Calculated properties

Calculations on defect chalcopyrite cadmium gallium selenide in I-4 with GGA-PBEsol yield an electron effective mass m* of 0.13 m0. Measurements on it find an electron mass of 0.14 m_e (single crystal, 13 K, analysis of measured exciton spectra).